Computed values

orthorhombic Fe4ScSi2 (space group #58) was studied in DFT-PBE, where its volume equals 12.8 Å³/atom.
hexagonal BCo (space group #191) was studied in DFT-r2SCAN, where its volume equals 8.2 Å³/atom. Experiment gives BCo (Pnma) a volume of 7.86 Å³/atom (diffraction).
Within DFT-PBE, Sr2ScTaO6 (space group Fm-3m) is found to have a volume of 13.6 Å³/atom.
rhombohedral F4Li2Mn (space group #160) was studied in DFT-PBE, where its volume equals 11.3 Å³/atom.
Within DFT-PBE, Cs4SbF (space group I41/a) (no spin) is found to have a volume of 55.2 Å³/atom.
Within r2SCAN+rVV10, Nb2SeI5 (space group Cc) is found to have a volume of 33.2 Å³/atom.
orthorhombic BiBrCl2 (space group #62) was studied in r2SCAN+D4, where its volume equals 28.7 Å³/atom.
Within DFT-r2SCAN, cubic CuInMnPd (space group #216) is found to have a volume of 15.6 Å³/atom.
tetragonal IrK2O4 (space group #139) was studied in DFT-r2SCAN, where its volume equals 14.4 Å³/atom.
Within DFT-r2SCAN, orthorhombic O4Rb2Sr (space group #72) is found to have a volume of 18.4 Å³/atom.
Within DFT-r2SCAN, orthorhombic BaSe3Ti (space group #33) is found to have a volume of 26.4 Å³/atom.
Within r2SCAN+rVV10, CsBiS2 (space group P63/mmc) is found to have a volume of 30.0 Å³/atom.
Within DFT-r2SCAN, hexagonal Bi2Pt3Sn2 (space group #194) is found to have a volume of 24.5 Å³/atom.
orthorhombic CrKNaO4 (space group #74) was studied in r2SCAN+U, where its volume equals 14.3 Å³/atom.
tetragonal O3Sc2Sn2Th2 (space group #139) was studied in DFT-r2SCAN, where its volume equals 19.6 Å³/atom.
orthorhombic Cs2CuO2 (space group #72) was studied in DFT-r2SCAN, where its volume equals 23.0 Å³/atom. Experimentally, Cs2CuO2 (I4/mmm) has a volume of 23.03 Å³/atom (diffraction).
Within DFT-r2SCAN, tetragonal BCa2N5 (space group #119) is found to have a volume of 14.4 Å³/atom.
triclinic LiLu2NbO6 (space group #2) was studied in DFT-HSE06, where its volume equals 12.3 Å³/atom.
tetragonal AsCeLa (space group #139) was studied in DFT-r2SCAN, where its volume equals 27.2 Å³/atom.
Within r2SCAN+U, Ag3Co2F7 (space group C2/m) is found to have a volume of 12.5 Å³/atom.
alpha-N3Rb was studied in DFT-HSE06, where its volume equals 19.4 Å³/atom.
Cu2Nb3S6 (space group Cm) was studied in DFT-r2SCAN, where its volume equals 17.6 Å³/atom.
Within DFT-r2SCAN, NaTlTe2 (space group I-42d) is found to have a volume of 40.1 Å³/atom.
Within HSEsol, LiCaGeSe3 (space group P-31m) is found to have a volume of 23.3 Å³/atom.